Simulation summary

With GGA-PBEsol, we obtain for Ru4CuRh3Co6 (space group Pm) a mean density of states in a window of roughly ±0.4 eV centred on E_F of 1.263 states/eV per atom, a spin polarization around the Fermi energy of -24.78 % and a maximum spin magnetic moment on a single atom of 1.836 μB. With r²SCAN, we obtain for Zr3Ni4Ge4 (space group Immm) (under +3% shear between [100] and [010]) a mean density of states in a window of roughly ±0.4 eV centred on E_F of 0.405 states/eV per atom, an elastic strain energy of 4.845 meV/atom and a shearing stress (τ) of 3.463 GPa. With MS0, we obtain for In2Ga5Bi7 (space group R3m) a mean density of states in a window of roughly ±0.4 eV centred on E_F of 0.145 states/eV per atom. Calculations on Ni2GeS4 (space group Fd-3m) (+1.5% biaxial strain in the (001) plane) with r2SCAN+SOC yield a mean density of states in a window of roughly ±0.4 eV centred on E_F of 0.701 states/eV per atom, an elastic strain energy of 1.417 meV/atom and an avg. in-plane stress (+ = tension) of 0.885 GPa. Calculations on W3MnSe8 (space group R-3m) with r2SCAN+rVV10 yield a mean density of states in a window of roughly ±0.4 eV centred on E_F of 0.480 states/eV per atom, a spin polarization around the Fermi energy of 7.71 % and a maximum spin magnetic moment on a single atom of 3.519 μB. Calculations on TiCu2Al (space group Pm-3m) with r²SCAN yield a mean density of states in a window of roughly ±0.4 eV centred on E_F of 0.478 states/eV per atom, a spin polarization around the Fermi energy of 0.57 %, a maximum spin magnetic moment on a single atom of 1.034 μB and a relative energy E_rel (reference: Fm-3m ordering) of 95.22 meV/atom. With GAM, we obtain for triple perovskite Ba3CoNb2O9 (under +6.75% shear between [0001] and [11-20]) a mean density of states in a window of roughly ±0.4 eV centred on E_F of 0.223 states/eV per atom, a spin polarization around the Fermi energy of -99.93 % and a maximum spin magnetic moment on a single atom of 2.614 μB. Measurements on unstrained Ba3CoNb2O9 (P-3m1) find an ordered moment of 1.02 μB (for Co, 0.244 K, neutron powder diffraction). Calculations on La2AsSe (space group C2/c) with BEEF-vdW yield a mean density of states in a window of roughly ±0.4 eV centred on E_F of 0.530 states/eV per atom and a relative energy E_rel (reference: Pmmn ordering) of -4.176 meV/atom. Calculations on Cu2Co2Al7 (space group C2/m) with r²SCAN yield a mean density of states in a window of roughly ±0.4 eV centred on E_F of 0.326 states/eV per atom. Calculations on La2Ni17 (space group R-3m) with HSE06 yield a mean density of states in a window of roughly ±0.4 eV centred on E_F of 0.379 states/eV per atom, a spin polarization around the Fermi energy of -33.70 % and a maximum spin magnetic moment on a single atom of 0.915 μB. With GGA-PBEsol, we obtain for Ti4RuNiAl6 (space group Imm2) a mean density of states in a window of roughly ±0.4 eV centred on E_F of 0.689 states/eV per atom. With GGA-PBEsol, we obtain for HfZr3SiC2 (space group Cmcm) a mean density of states in a window of roughly ±0.4 eV centred on E_F of 0.466 states/eV per atom. With r²SCAN, we obtain for Hf2Zr2C2SeS (space group P3m1) (P3m1 ordering, 37% unlike pairs) a mean density of states in a window of roughly ±0.4 eV centred on E_F of 0.207 states/eV per atom and a configurational energy relative to the ordered P-6m2 structure containing 32% unlike pairs of 0.118 meV/atom. Calculations on LaRh2Si2 (space group I4/mmm) with HSE06 yield a mean density of states in a window of roughly ±0.4 eV centred on E_F of 0.327 states/eV per atom. Calculations on Sc2CoNiZn2 (space group Pmma) with GGA-PBEsol yield a mean density of states in a window of roughly ±0.4 eV centred on E_F of 0.846 states/eV per atom. Calculations on Cu3VSe4 (space group Imm2) with r²SCAN yield a mean density of states in a window of roughly ±0.4 eV centred on E_F of 0.427 states/eV per atom. With SCAN, we obtain for Ba2TlSbO6 (space group P4/mmm) (P4/mmm ordering, 67% unlike pairs) a mean density of states in a window of roughly ±0.4 eV centred on E_F of 0.081 states/eV per atom. With HSE06, we obtain for MnFe3Ni12 (space group P4/mmm) a mean density of states in a window of roughly ±0.4 eV centred on E_F of 0.171 states/eV per atom, a spin polarization around the Fermi energy of 15.75 % and a maximum spin magnetic moment on a single atom of 3.877 μB. With HSE06, we obtain for NbMo3SSe7 (space group P3m1) a mean density of states in a window of roughly ±0.4 eV centred on E_F of 0.177 states/eV per atom. Calculations on spinel CuCr2Te4 (AFM ↑↑↓↓) with r²SCAN yield a mean density of states in a window of roughly ±0.4 eV centred on E_F of 0.334 states/eV per atom, a maximum spin magnetic moment on a single atom of 2.812 μB and a ΔE relative to the FM-initialised state of 98.03 meV per Cr atom. In experiments on CuCr2Te4 (spinel, Fd-3m), the ordered moment is 1.982 μB (for Cr, 298 K, B site). Calculations on PbSi5 (space group Fmm2) (2 GPa) with OFR2 yield a mean density of states in a window of roughly ±0.4 eV centred on E_F of 0.104 states/eV per atom. Calculations on Y6N5F (space group C2/m) (biaxial ε_∥ = +2%, (001) plane) with GGA-PBEsol yield a mean density of states in a window of roughly ±0.4 eV centred on E_F of 0.210 states/eV per atom, an elastic strain energy of 10.77 meV/atom and an avg. in-plane stress (+ = tension) of 5.984 GPa. Calculations on Zr2SnTiTe8 (space group C2/m) (-1.5% biaxial strain in the (001) plane) with r2SCAN+D3(BJ) yield a mean density of states in a window of roughly ±0.4 eV centred on E_F of 0.359 states/eV per atom, an elastic strain energy of 3.076 meV/atom and an avg. in-plane stress (+ = tension) of -1.037 GPa. With rev-vdW-DF2, we obtain for Ti4Se6TeS (space group P1) a mean density of states in a window of roughly ±0.4 eV centred on E_F of 0.363 states/eV per atom. With GGA-PBEsol, we obtain for In5BNAs5 (space group Cm) a mean density of states in a window of roughly ±0.4 eV centred on E_F of 0.177 states/eV per atom. Calculations on Ir3CuZn4 (space group Cmcm) with SCAN+rVV10 yield a mean density of states in a window of roughly ±0.4 eV centred on E_F of 0.435 states/eV per atom. Calculations on Si4Ge7C5 (space group Pm) with GGA-PBEsol yield a mean density of states in a window of roughly ±0.4 eV centred on E_F of 0.199 states/eV per atom. With r2SCAN+rVV10, we obtain for Mn3Pt12Cu (space group P4/mmm) a mean density of states in a window of roughly ±0.4 eV centred on E_F of 0.719 states/eV per atom, a spin polarization around the Fermi energy of 5.82 % and a maximum spin magnetic moment on a single atom of 4.100 μB. Calculations on Sr2FeO4 (space group I4/mmm) (spiral magnetic structure, 90° turn angle) with GGA-PBEsol yield a mean density of states in a window of roughly ±0.4 eV centred on E_F of 0.359 states/eV per atom and a maximum spin magnetic moment on a single atom of 2.718 μB. Experimentally, Sr2FeO4 (I4/mmm) has an ordered moment of 3.5 μB (for Fe, the largest in a cycloid that falls to 1.9 μB, at 1.8 K, by neutron diffraction, on a powder). With HSE06, we obtain for Sc5HfN5 (space group C2/m) (at 3 GPa) a mean density of states in a window of roughly ±0.4 eV centred on E_F of 0.226 states/eV per atom. Calculations on Nb2VReS8 (space group Imm2) with r2SCAN+D3(BJ) yield a mean density of states in a window of roughly ±0.4 eV centred on E_F of 0.382 states/eV per atom. Calculations on LiAgCu4Ga2S8 (space group Amm2) with LDA yield a mean density of states in a window of roughly ±0.4 eV centred on E_F of 0.636 states/eV per atom.